Simulation summary

Compound & Symmetry & System & measured & Theory & Remark & Result \\
\hline
Sn2SiC & Pmn21 & - & - & DFT-r2SCAN & - & a-axis lattice constant 3.148 Å; b 9.085 Å; c-axis lattice parameter 5.311 Å; density 6.067 g cm⁻³; ⟨d_NN⟩ 2.239 Å; average nearest-neighbor distance for tin atoms 2.600 Å \\
Nb2 Pd1 S6 & C2/m & two-dimensional structure, 1L & - & DFT (LDA) & - & D(E) averaged from about 0.2 eV below to about 0.2 eV above E_F 0.161 states/eV per atom \\
ordered Zr0.5Ti0.5O2 & P21 & - & Zr0.5Ti0.5O2 (alloy, Pbcn): band gap = 3.65 eV (diffuse reflectance at room temperature) & DFT-r2SCAN & - & theoretical band-gap energy 3.10 eV \\
(110) cubic aluminium phosphide surface & - & 9.6 Å slab & - & DFT (LDA) & - & E_surf 1.09 J/m² \\
Ga2BAs3 & P3m1 & (11-20) surface, 5.8 Å film & - & DFT-PBEsol & doubtful: it includes the strain energy of another functional's geometry & E_surf 0.62 J/m² \\
1T-HfS2 & P-3m1 & sheet, 3 layers & - & DFT-PBE & - & directional harmonic mean hole mass ⟨1/m_h*⟩⁻¹ 0.293 m0 \\
(010) Al2 As5 Ga2 In1 surface & Cm & 8.2 Å slab & - & HSE06@PBE & - & theoretical E_g (direct) 1.927 eV \\
tetragonal zirconium oxide & - & - & ZrO2 (tetragonal, P42/nmc): smallest direct gap = 5.87 eV (film, nanostructure, 5 nm layers in Al2O3 nanolaminate, Al2O3 absorption subtracted, optical transmission and reflection) & HSE06@PBE & - & theoretical E_g (direct) 6.144 eV \\
(110) cubic gallium(III) phosphide surface & - & 3.8 Å slab & electron affinity = 3.45 eV (single crystal, (110) face, cleaved surface, approximate preliminary value, photoemission) & revPBE & - & conduction band minimum below the vacuum level 3.49 eV \\
elemental silver & - & film, in (0001) orientation,, ≈7 Å thick, Ag → Co substitution at the outermost Ag sites & - & DFT-PBE & - & vacuum work function 4.80 eV \\
B3P2As & Imm2 & Te substituting for As, 1 in 5 & - & WC & doubtful: it includes the strain energy of another functional's geometry & energy of substitution 2.38 eV \\
La1 Lu1 O7 Zr2 & Imma & - & - & r2SCAN+rVV10 & doubtful & directional harmonic mean hole mass ⟨1/m_h*⟩⁻¹ 1.391 m0 \\
ordered Hf0.5Ti0.5O2 & I41/a & - & - & PET-MAD-S 1.6 (machine-learned potential) & doubtful: the cell and its end members may not have kept one structure & ΔH_mix relative to HfO2 (P42/nmc) and TiO2 (P42/nmc) -72.44 meV per atom \\
demicheleite-(I) (bismuth sulfide iodide) & Pnma & neutral I vacancy defect, calculated in a cell of 24 atoms & undoped BiSI (Pnma): band gap = 1.56 eV (experimental value quoted from Springer Materials) & LAK & - & theoretical largest energy gap near the Fermi level 1.583 eV; theoretical E_LUMO − E_HOMO 0.000 eV \\
ordered Mo0.5W0.5Se2 & - & Cr-for-W substitution in a sheet, 12.5% Cr-doped & - & DFT-PBE & doubtful & conduction band minimum below the vacuum level 3.80 eV \\
Bi1 I2 Sb1 Se2 & Pmc21 & two-dimensional structure, 2L & - & HSE06@PBE & - & ionisation energy 6.47 eV \\
Al2Se3 & Cc & neutral He interstitial, 30-atom cell & undoped Al2Se3 (Cc): band gap = 3.1 eV & rSCAN & - & theoretical largest energy gap near the Fermi level 2.470 eV; theoretical E_LUMO − E_HOMO 2.470 eV \\
Co1 In2 Na3 O6 & C2/m & N-for-O substitution (6-fold site), 5.56% N-doped & - & DFT-HSE06 & doubtful & theoretical largest energy gap near the Fermi level 1.964 eV \\
Pd1 Se6 Ta2 & C2/m & two-dimensional structure, 1L & - & r2SCAN+D3(BJ) & - & ⟨d_NN⟩ 2.527 Å; thickness between the outermost atoms 3.875 Å; a-axis lattice constant 3.381 Å; b 19.03 Å \\
HfPt2S6 & C2/m & sheet, 2 layers & - & DFT-PBE & - & conduction band minimum below the vacuum level 4.91 eV \\
Al12 Mo2 Nb1 Ta1 & Pmmm & neutral Al vacancy defect (site 3 of 6), calculated in a cell of 32 atoms & - & DFT-r2SCAN & - & D(E) averaged from about 0.4 eV below to about 0.4 eV above E_F 0.243 states/eV per atom \\
(010) Al1 In2 P1 Sb2 surface & Cm & 4.4 Å slab & - & DFT-PBEsol & - & theoretical band-gap energy 1.45 eV \\
(100) aluminum orthophosphate surface & I-4 & 7.6 Å slab & bulk AlPO4 (phase not stated): optical gap = 8.1 eV & HSE06@PBE & - & theoretical band-gap energy 5.63 eV \\
(11-20) Ir1 Pd1 surface & R-3m & 9.5 Å slab & - & DFT-r2SCAN & - & vacuum work function 4.91 eV \\
rock-salt KCl & Fm-3m & (001) surface, 12.5 Å film & surface energy = 0.11 J/m² ((001) face, extrapolated to 0 K, cleavage or contact angle) & DFT-PBEsol & - & E_surf 0.13 J/m² \\
(010) marcasite iron ditelluride surface & - & 12.3 Å slab & - & DFT (LDA) & doubtful & D(E) averaged from about 0.2 eV below to about 0.2 eV above E_F 0.797 states/eV per atom \\
(11-20) wurtzite cuprous chloride surface & - & 7.5 Å slab & - & DFT-PBEsol & - & ⟨d_NN⟩ 2.235 Å; slab thickness between the outermost nuclei 5.538 Å; shortest interatomic distance d_min 2.223 Å \\
I1 Si2 Y3 & P-3m1 & Sb-for-Si substitution, 1 in every 8 substituted & - & DFT-PBEsol & - & D(E) averaged from about 0.4 eV below to about 0.4 eV above E_F 0.284 states/eV per atom \\
ordered Ge1.5Si1.5N4 & Pm & neutral N vacancy defect (site 5 of 8), calculated in a cell of 28 atoms & - & DFT-PBE & - & mean radial shift ⟨Δr⟩ of the defect's first neighbours (negative if inward) 0.138 Å; largest displacement of a host atom 0.856 Å \\
Co2Ag2Al3 & Cm & - & - & PW91 & - & D(E) averaged from about 0.2 eV below to about 0.2 eV above E_F 0.504 states/eV per atom \\
Th & Fm-3m & - & Debye temperature = 165 K (low-temperature limit (0 K)) & DFT-r2SCAN & doubtful & Debye characteristic temperature from elastic data 196.2 K \\
Ir4Pt & I4/m & - & - & PET-MAD-S 1.6 (machine-learned potential) & - & formation energy 0.04 eV per atom \\